Simulation summary

BLYP gives rhombohedral Hf₃Ge₃N₈ (space group #146) a computed minimum vertical band gap of 1.444 eV. HSEsol gives trigonal In₄Te₂SeS (space group #156) (remark: doubtful: the step to a band edge, which was taken from another method's bands, may not hold here) a computed minimum vertical band gap of 0.535 eV. HSE06@PBE predicts that tetragonal ZrHfGe₂O₈ (space group #82) (+1% (100) biaxial strain) has a computed minimum vertical band gap of 5.918 eV. In experiments on unstrained SnO2 (rutile, P42/mnm), the band gap is 3.5 eV. PBE+D3(BJ) predicts that rutile SnO₂ (space group #136) (-1.6% (001) biaxial strain) has a computed minimum vertical band gap of 0.932 eV. DFT (LDA) predicts that trigonal GaIn₃Se₂S₂ (space group #156) (+3% (0001) biaxial strain) has a computed minimum vertical band gap of 0.377 eV. r2SCAN+rVV10 gives trigonal GeSn₂SSe₂ (space group #156) a computed minimum vertical band gap of 0.302 eV. HSE06@PBE gives Cd3Se2Te (space group Cmc21) (+1% biaxial strain in the (010) plane) a computed minimum vertical band gap of 1.037 eV. r2SCAN+D3(BJ) gives orthorhombic SiSe₂ (space group #72) (uniaxially strained by -2.4% along [001]) a computed minimum vertical band gap of 2.294 eV. In experiments on C (diamond, Fd-3m), the smallest direct gap is 7.3 eV (Γ25'v to Γ15c). DFT (LDA) gives lonsdaleite (C) a computed minimum vertical band gap of 5.011 eV. PBE0 gives trigonal Ge₂Y₂O₅ (space group #164) a computed minimum vertical band gap of 2.262 eV. When unstrained CrO3 (Ama2) is measured, the optical gap is 2.0 eV (crystalline). PBE+D3(BJ) gives orthorhombic CrO₃ (space group #40) (+1.6% (010) biaxial strain) a computed minimum vertical band gap of 2.031 eV. Experiment gives AlIn3P4 (alloy, P63mc) a band gap of 2.05 eV (nanostructure, 300 K, cathodoluminescence). revPBE gives rhombohedral AlIn₃P₄ (space group #160) (+2% (0001) biaxial strain) a computed minimum vertical band gap of 1.037 eV. DFT-PBEsol gives rhombohedral Nb₂LiNaO₆ (space group #146) (at 4.5 GPa) a computed minimum vertical band gap of 3.224 eV. In the lab, PbS (Fm-3m) shows a smallest direct gap of 0.41 eV (rocksalt, 300 K, direct). GW (G0W0 from LDA) predicts that galena (PbS) (space group Fm-3m) has a computed minimum vertical band gap of 0.843 eV. When AgCl (Fm-3m) is measured, the smallest direct gap is 5.15 eV. PBE+D3(BJ) predicts that rock-salt AgCl (space group Fm-3m) has a computed minimum vertical band gap of 3.244 eV. DFT-PBEsol gives monoclinic V₃Bi₃N₈ (space group #6) (uniaxially strained by -2.4% along [100]) a computed minimum vertical band gap of 0.689 eV. When Al2In3P5 (alloy, P63mc) is measured, the band gap is 2.23 eV (nanostructure, 300 K, photoluminescence). AM05 predicts that tetragonal Al₂In₃P₅ (space group #119) has a computed minimum vertical band gap of 1.302 eV. HSE06@PBE predicts that GaBNP (space group P-6m2) has a computed minimum vertical band gap of 1.485 eV. Experimentally, unstrained Nb2O5 (orthorhombic, Pbam) has a band gap of 3.5 eV. DFT-PBE predicts that R-Nb2O5 (space group C2/m) (-2% biaxial strain in the (001) plane) (remark: doubtful: the pseudopotential, basis or grid may have caused an error) has a computed minimum vertical band gap of 3.220 eV. HSE06@PBE gives LuTa3O9 (space group P21/m) (-1.5% biaxial strain in the (100) plane) a computed minimum vertical band gap of 5.528 eV. GW (G0W0 from PBE) predicts that monoclinic AlGa₃P₂As₂ (space group #8) has a computed minimum vertical band gap of 2.132 eV. vdW-DF-cx predicts that WSeTe (space group P63mc) has a computed minimum vertical band gap of 1.319 eV. DFT-r2SCAN predicts that tetragonal Hf₂PbBaO₆ (space group #123) (under +1.8% shear between [100] and [001]) has a computed minimum vertical band gap of 4.047 eV. Measurements on CdYCsSe3 (Cmcm) find an optical gap of 2.54 eV (for light along the 11.1 Å axis, at an unstated temperature, by optical absorption, on a single crystal). HSE06@PBE predicts that orthorhombic CdYCsSe₃ (space group #63) has a computed minimum vertical band gap of 2.946 eV.